Computed values

SevenNet-l3i5 (machine-learned potential) predicts that TiAl2 (space group P6/mmm) has an atomic volume of 16.3 A^3/atom. In the lab, TiAl2 (Cmmm) shows a volume of 16.09 Å³/atom (diffraction).
vdW-DF3-opt1 gives CdHg₃Se₂STe (space group Cm) a ΔHf of -0.22 eV atom⁻¹.
HSEsol predicts that CsMgAgSe2 (space group Cmme) has a calculated minimum vertical band gap of 2.970 eV.
DFT-r2SCAN predicts that SrCaSb (space group I4/mmm) (at a pressure of 2 GPa) (remark: without LO-TO splitting) has a maximum zone-center phonon frequency (no LO-TO splitting) of 225 cm^-1.
rVV10 gives W₄S₆TeSe (space group Cm) a compression modulus of 53 GPa.
vdW-DF2 gives Nb₃FeRh₂ (space group P4/mmm) an average DOS within approximately ±0.2 eV of the Fermi level of 0.955 states/eV per atom, a spin polarisation near the Fermi level of 5.74 % and a maximum site-projected spin moment of 0.826 μB.
PET-OMat-S+D3(BJ) (machine-learned potential) gives CdGa4P4Se (space group R3m) (remark: without LO-TO splitting) a maximum zone-center phonon frequency (no LO-TO splitting) of 371 cm^-1.
DFT-PBEsol predicts that BiTeS (space group C2/m) (remark: without LO-TO splitting) has a maximum zone-center phonon frequency (no LO-TO splitting) of 187 cm^-1.
r²SCAN-L gives B4 magnesium selenide ((112̄0) plane strained biaxially by +1.2%) an atomic volume of 26.2 A^3/atom.
DFT-r2SCAN gives vacancy-ordered double perovskite cesium hexabromotellurate (at the lattice parameters of Cs₂TeCl₆) a calculated band gap of 1.92 eV. Experiment gives unstrained Cs2TeBr6 (Fm-3m) an optical gap of 2.68 eV (powder, UV-visible absorption).
DFT-r2SCAN predicts that CaNi₃Zn₂ (space group P6/mmm) (at the lattice parameters of CaNi₃Al₂) has an average DOS within approximately ±0.2 eV of the Fermi level of 0.496 states/eV per atom, a maximum site-projected spin moment of 0.000 μB, an isotropically averaged Drude plasma energy of 4.666 eV, an in-plane Drude plasma frequency of 3.110 eV, a c-axis unscreened plasma energy of 6.779 eV and a ⟨ρλ⟩ (orientational average) of 12.34 10⁻¹⁶ Ω m².
HSE06+D3(BJ) gives NbCdCl₄ (space group C2/m) a ΔHf of -1.05 eV atom⁻¹.
DFT-HSE06 predicts that ordered Hg₀.₂₅Zn₀.₇₅S (space group Cm) (at a pressure of 1 GPa) has a longest center-to-vertex distance in the Hg coordination polyhedron of 2.515 Å and a ΔV/V of -1.384 %.
DFT-PBEsol predicts that Hf₃ZrCN₃ (space group Pmm2) has an intrinsic resistivity at 300 K of 13.0 uOhm cm.
DFT-r2SCAN gives IrNi (space group Pmmn) (at the lattice parameters of IrRh) an intrinsic resistivity at 300 K of 20.2 uOhm cm.
r²SCAN-L predicts that ordered Mg₀.₇₅Zn₁.₂₅Ge (space group P4̄3m) has a calculated band gap of 0.00 eV.
DFT-r2SCAN predicts that ordered Hf₀.₇₅Zr₀.₂₅Pd₂ (space group Immm) has a ΔHf of -0.82 eV atom⁻¹.
DFT (LDA) predicts that TiPtIn (space group P6₃/mmc) has an average DOS within approximately ±0.2 eV of the Fermi level of 0.663 states/eV per atom.
MEAM (force field) gives CoNi₅ (space group P4/mmm) (+0.8% axial strain in the [110] direction) a minimum optical phonon frequency ω_min at the Γ point (imaginary modes negative) of 108.0 cm^-1.
DFT (LDA) gives HfPdCuIn (space group F4̄3m) an average DOS within approximately ±0.2 eV of the Fermi level of 0.382 states/eV per atom and a ⟨vF⟩ of 5.163 10⁵ m/s.
rev-vdW-DF2 predicts that Cs₂LiAuF₆ (space group I4/mmm) has a calculated minimum vertical band gap of 1.966 eV.
DFT-PBEsol predicts that Pb₄S₂SeTe (space group I4̄m2) has an atomic volume of 28.4 A^3/atom.
SOGGA gives FeSeS (space group Pmn2₁) a reciprocal of the direction-averaged inverse hole effective mass of 0.701 m_0, a Hill-averaged shear modulus GH of 120.3 GPa, an E_VRH of 289.1 GPa, a Poisson's ratio (Voigt–Reuss–Hill average) of 0.202 and a longitudinal sound velocity vl (polycrystalline) of 7.043 km s⁻¹.
mBEEF predicts that Pb₆HgSe₇ (space group I4/mmm) has an atomic volume of 29.0 A^3/atom.
MACE-MPA-0 (machine-learned potential) gives LaAu2B2C (space group I4/mmm) (remark: without LO-TO splitting) a maximum zone-center phonon frequency (no LO-TO splitting) of 1397 cm^-1.
SevenNet-0+D3(BJ) (machine-learned potential) gives SrLa₂O₂F₄ (space group I4/mmm) (remark: without LO-TO splitting) a maximum zone-center phonon frequency (no LO-TO splitting) of 537 cm^-1.
Stillinger-Weber (force field) gives Cd5ZnSSe5 (space group R3) an atomic volume of 26.3 A^3/atom.
mBEEF gives CrB-type tungsten monoboride a calculated band gap of 0.00 eV. In the lab, WB (Cmcm) shows a band gap of 0 eV (a metal, no gap).
DFT-HSE06 predicts that BaCu₂O₂ (space group I4₁/amd) has a calculated band gap of 2.61 eV.
DFT-HSE06 predicts that RbK₃Na₄S₄ (space group I4mm) has a calculated band gap of 3.47 eV.
SOGGA11 gives SrCaPb₂O₆ (space group Pmc2₁) an electron band mass of 0.56 m_0.
r²SCAN+D3(BJ) predicts that CaMgAsCl (space group R3̄m) has a minimum optical phonon frequency ω_min at the Γ point (imaginary modes negative) of 74.13 cm^-1.